Calculated properties

We ran PET-OMAD-S (machine-learned potential) on Pb2ZnSSe2 in I4mm (remark: without LO-TO splitting) and found that its top zone-centre optical mode is 249 1/cm.
When α-SrSiO3 (-1.5% biaxial strain in the (010) plane) is calculated with MACE-MPA-0 (machine-learned potential), the mean atomic volume is 15.2 Å3/atom. In experiments on unstrained SrSiO3 (C2/c), the volume is 14.92 Å³/atom (293 K, diffraction).
When LaIrSi2 (lanthanum iridium silicide) in Cmcm is calculated with DFT-PBEsol, the E_f is -0.98 eV/atom.
When BaWN3 (barium tungsten nitride) in C2/m is calculated with DFT-PBEsol, the calculated smallest direct gap is 1.212 eV.